Simulation summary

Calculations on the Co-Zn-Sn compound Co2ZnSn (Fm-3m, No. 225) with GGA-PBEsol yield an atomic volume of 12.9 Å³ per atom.

With r²SCAN, we obtain for MgTe (F-43m) an atomic volume of 33.7 Å³ per atom. Experimentally, MgTe (P63mc) has a volume of 33.00 Å³/atom (diffraction).

With r²SCAN, we obtain for Sr6SiO8 (Fm-3m, No. 225) a ρ of 4.613 g/cm^3, an average nearest-neighbour interatomic distance of 2.211 Å, an a-axis lattice constant of 9.938 Å and a mean Si-site bond distance (CN = 6) of 1.898 Å.

With GGA-PBEsol, we obtain for V2Rh (Fd-3m) an atomic volume of 12.9 Å³ per atom.

With GGA-PBEsol, we obtain for ZnGa2STe3 (P1, No. 1) (remark: doubtful) an orientationally averaged electronic relative permittivity ε_r,∞ of 9.993 and a long-wavelength refractive index n_∞ averaged over polarisation directions of 3.161.

With r²SCAN, we obtain for the V-W compound V3W5 (Im-3m, No. 229) (-1.5% isotropic strain within the (110) plane) (remark: without LO-TO splitting) a highest-frequency Γ mode without LO–TO splitting of 318 1/cm.

With GGA-PBEsol, we obtain for the Lu-Cu-Al compound Lu2CuAl3 (Cm, No. 8) a bulk elastic modulus of 88 GPa.

With GGA-PBEsol, we obtain for Si-III (remark: doubtful: differences from other cells or methods may come from unequal k-meshes, smearings or other settings) a lowest zone-center optical phonon frequency (negative if imaginary) of 149.1 1/cm.

With r²SCAN, we obtain for the platinum oxide PtO (P42/mmc, No. 131) a ρ of 13.52 g/cm^3, an average nearest-neighbour interatomic distance of 2.050 Å, an a-axis lattice constant of 3.130 Å and a mean Pt-site bond distance (CN = 4) of 2.050 Å. Experimentally, it has a density of 14.1 g/cm³ and a = 3.05, c = 5.35 Å (PtS type).

With r²SCAN, we obtain for the sodium lithium iodide Na4LiI5 (R-3m, No. 166) a total (electronic + ionic) dielectric constant of 9.9.

With PET-OMAD-S (machine-learned potential), we obtain for Cs2Sr2SbAs (P4mm, No. 99) a formation energy per atom of -0.81 eV/atom.

Calculations on the Pt-Ag-Au compound Pt2AgAu5 (I4/mmm, No. 139) with LDA yield an electronic density of states near the Fermi level (within about 0.4 eV) of 0.458 states/eV per atom.

Calculations on Zr2W (C2/m) with LDA yield an electronic density of states near the Fermi level (within about 0.2 eV) of 1.256 states/eV per atom.

Calculations on the Ta-Ni compound TaNi2 (Fd-3m, No. 227) with SevenNet-l3i5 (machine-learned potential) yield a formation energy per atom of -0.25 eV/atom.

Calculations on HfZrS3Se (Cm, No. 8) with optPBE-vdW (remark: doubtful) yield a conduction-band effective mass of 0.64 m_0.

With GGA-PBEsol, we obtain for Ge3Si2C (I-4m2, No. 119) (under 5 GPa pressure) an electronic density of states near the Fermi level (within about 0.2 eV) of 0.054 states/eV per atom.

With GGA-PBEsol, we obtain for CsCdInBr2Cl4 (C2) (on the lattice of CsZnInBr2Cl4) a lowest zone-center optical phonon frequency (negative if imaginary) of 37.33 1/cm, an orientationally averaged electronic relative permittivity ε_r,∞ of 3.071 and a long-wavelength refractive index n_∞ averaged over polarisation directions of 1.752.

Calculations on the Mg-Y-Ag compound MgY2Ag (Fm-3m, No. 225) with GGA-PBEsol yield an electron-phonon resistivity at 300 K of 53.2 uOhm cm.

With LDA, we obtain for NaBeP (P-6m2) a hole effective mass (harmonic mean over directions) of 0.566 m_0, a VRH shear modulus G of 36.82 GPa, a Young's modulus E in the Hill approximation of 91.02 GPa, a second-order elastic constant C11 of 189.4 GPa and a second-order elastic constant C12 of 44.39 GPa.

Calculations on the Mg-Ti-Cr compound MgTi2Cr (P4/mmm, No. 123) with RPA@r²SCAN yield a formation energy per atom of 0.08 eV/atom.

Calculations on the titanium iridium germanide Ti2IrGe5 (C222, No. 21) with r²SCAN yield an electronic density of states near the Fermi level (within about 0.2 eV) of 0.460 states/eV per atom.

Calculations on the V-Cu-Ag compound V6CuAg3 (Amm2, No. 38) with PBEsol+DMFT yield a calculated E_gap of 0.00 eV.

Calculations on the lithium strontium selenide Li2SrSe2 (P-3m1, No. 164) with r²SCAN yield a hole effective mass (harmonic mean over directions) of 0.563 m_0.

Calculations on Al2Tl2SSe3 (P3m1, No. 156) (under biaxial strain of -3% in the (0001) plane, other dimensions fixed) with GGA-PBEsol yield a strain energy of 18.59 meV per atom and a mean biaxial stress (tension positive) of -4.745 GPa.

Calculations on the Li-Pd-Sn compound LiPd2Sn (Fm-3m, No. 225) (fixed ZrPd2Sn cell) with GGA-PBEsol yield an electronic density of states near the Fermi level (within about 0.2 eV) of 0.455 states/eV per atom and a Fermi velocity averaged over the Fermi surface of 7.856 10⁵ m/s.

With r²SCAN+rVV10, we obtain for the Fe-Pd-Al compound Fe2Pd2Al (R-3m, No. 166) an electronic density of states near the Fermi level (within about 0.2 eV) of 0.629 states/eV per atom, a spin polarisation near the Fermi level of -53.77 % and a highest spin magnetic moment among all atomic sites of 3.044 μB.

Calculations on PF3 (Ama2, No. 40) (under 1.5 GPa pressure) with rVV10 yield an atomic volume of 14.9 Å³ per atom.

Calculations on the platinum rhodium boride PtRhB2 (I-4m2, No. 119) (under 1.5 GPa pressure) with PET-MAD-S 1.6 (machine-learned potential) yield a lowest zone-center optical phonon frequency (negative if imaginary) of 131.1 1/cm.

Calculations on the cadmium mercury zinc sulfide Cd2Hg2ZnS5 (R3m, No. 160) (+0.75% isotropic strain within the (0001) plane) with HSE yield an ε_zz (z normal to the (0001) plane) of -0.610 %.

With SevenNet-0 (machine-learned potential), we obtain for the sodium calcium scandium fluoride NaCaScF6 (P3, No. 143) a lowest zone-center optical phonon frequency (negative if imaginary) of 63.59 1/cm.

With HSE06+D3(BJ), we obtain for Ti3S2Se4 (P3m1, No. 156) an atomic volume of 19.5 Å³ per atom.

With LDA, we obtain for the hafnium sulfide Hf3S (R-3c, No. 167) a calculated E_gap of 0.00 eV.